Q: What does GGA-PBEsol give for LiLaS2 (P-3m1)?
A: The elastic tensor component C33 is 77.00 GPa, the elastic tensor component C44 is 3.53 GPa and the Voigt-Reuss-Hill Poisson ratio ν_VRH is 0.356.

Task: estimate the Tersoff (force field) result for hexagonal-diamond Ge (#194) (sheared by +3% between the [0001] and [11-20] axes) (remark: without LO-TO splitting).
Answer: maximum zone-center phonon frequency (no LO-TO splitting) 336 1/cm
As measured, unstrained Ge (4-layer polytype, P63/mmc) has a highest zone-centre phonon of 299 cm⁻¹ (powder, Raman).